First-principles data

| formula | symmetry | system | theory | result |
|---|---|---|---|---|
| ZnBeTe$_{2}$ | P$\bar{4}$m2, no. 115 | interstitial H | r2SCAN+rVV10, against HSE06's band edges | donor transition level below the conduction band minimum 1.86 eV; E$_{A}$ − E$_{V}$ 0.67 eV; depth of the deepest CTL from the closest band edge 0.67 eV; formation energy of H_i⁺ at the VBM 1.46 eV |
| MgHfAs2 | I41/amd | - | the RPA on formation and cohesion (on r2SCAN's orbitals) | RPA atomization energy per atom 4.16 eV per atom |
| Ba$_{2}$Nb$_{4}$O$_{6}$N | I4/mmm, no. 139 | - | DFT-r2SCAN | density 6.65 g/cm3; energy above the lowest-energy combination of other phases 143 meV per atom; cohesive energy per atom 6.47 eV per atom; density of states at the Fermi level 0.35 per eV per atom |
| Co5SiB2 | I4/mcm | (103) surface | DFT-r2SCAN | specific surface energy 2.48 J m-2 |
| AcSc$_{7}$In$_{8}$F$_{48}$ | P$\bar{1}$, no. 2 | - | r2SCAN0 | average volume per atom 16.0 Å3/atom |
| GdRhO3 | Pnma | - | DFT-r2SCAN | shear modulus 75 GPa; Young's modulus 201 GPa |
| InAlO$_{3}$ | P6$_{3}$/mmc, no. 194 | carriers: electrons | DFT-HSE06 | smallest principal electron effective mass (HSE06) 0.30 m₀; HSE06 electron effective mass along the heaviest direction 0.32 m₀; assured electron density-of-states effective mass (HSE06) 0.30 m₀; electron Fermi-surface complexity factor calculated with the HSE06 hybrid functional 1; assured Fermi surface complexity factor for electrons from HSE06 1; smallest HSE06 direct gap between the first and second conduction bands near the band edge 1.47 eV |
| NaLaBiScO$_{6}$ | Pc, no. 7 | - | DFT-HSE06 | calculated energy gap 3.61 eV |
| Al$_{15}$Ti$_{8}$IrO$_{40}$ | P1, no. 1 | gap: HSE06, wavelength: 589, thickness: 500 | r2SCAN with independent particles and HSE06's gap | polarization anisotropy of the absorption onset 0.16 eV; abs. coeff. (589 nm) 0.00 per μm; photovoltaic efficiency limit for an absorber thickness of 500 nm 4.4 %; high-frequency dielectric constant ε$_{∞}$ in the independent-particle approximation 3.89; constringence 18.3 |
| NaRhS$_{2}$ | P$\bar{3}$m1, no. 164 | - | DFT-r2SCAN | shear modulus 41 GPa; Young's modulus 105 GPa |
| Li2Al2W3TeO16 | P2 | - | DFT-r2SCAN | density 6.78 g/cm3; energy above the lowest-energy combination of other phases 27 meV per atom; cohesive energy per atom 5.76 eV per atom |
| Sr21B6N20 | P1 | - | DFT-r2SCAN | total magnetic moment per atom 0.00 μB/atom |
| KNa$_{7}$Ba$_{4}$Mg$_{4}$(PO$_{4}$)$_{8}$ | P1, no. 1 | - | DFT-r2SCAN | total magnetic moment per atom 0.00 μB/atom |
| Ag$_{8}$Ru$_{8}$O$_{27}$ | P$\bar{4}$m2, no. 115 | - | r2SCAN+U | density 6.73 g/cm3; energy above the lowest-energy combination of other phases 54 meV per atom; density of states at the Fermi level 0.05 per eV per atom |
| MnC2H3PO6·2H2O | P21/c | - | r2SCAN+U+rVV10 | bulk modulus B 43 GPa |
| ZnSc$_{2}$Ga$_{2}$O$_{7}$ | P6$_{3}$mc, no. 186 | - | TASK | calculated difference between the minimum direct gap and the fundamental gap with the TASK functional 0.00 eV |
| AgCu$_{2}$TaTe$_{4}$ | P$\bar{4}$2m, no. 111 | - | DFT-r2SCAN | bulk modulus B 28 GPa |
| Ca$_{4}$Nb$_{2}$O$_{9}$ | P$\bar{3}$c1, no. 165 | - | a hybrid's calculation of manganese's light (HSE06 ΔSCF on r2SCAN+U's structure, scaled to measurement) | Mn²⁺ emission energy 1.94 eV |
| Nb$_{2}$PtTe$_{6}$ | C2/m, no. 12 | - | r2SCAN+D4 | average volume per atom 27.7 Å3/atom |
| FeRuAl$_{2}$ | Fm$\bar{3}$m, no. 225 | - | DFT-r2SCAN | density 6.79 g/cm3; energy above the lowest-energy combination of other phases 112 meV per atom; cohesive energy per atom 5.00 eV per atom |
| Sb$_{3}$AsS$_{6}$ | Pmc2$_{1}$, no. 26 | - | HSE06 with spin-orbit coupling | ΔE$_{g}$ (smallest vertical gap minus band gap, HSE06 with SOC) 0.03 eV; decrease in the HSE06 bandgap on including SOC 0.02 eV |
| Th$_{2}$HfTaON$_{5}$ | Pc, no. 7 | - | TASK | calculated difference between the minimum direct gap and the fundamental gap with the TASK functional 0.07 eV |
| La$_{2}$FeB$_{10}$ | Pbam, no. 55 | - | DFT-r2SCAN | shear modulus 160 GPa; Young's modulus 371 GPa |
| Hf$_{2}$In$_{2}$N (0001) | P$\bar{3}$m1, no. 164 | - | DFT-r2SCAN | work function 4.08 eV |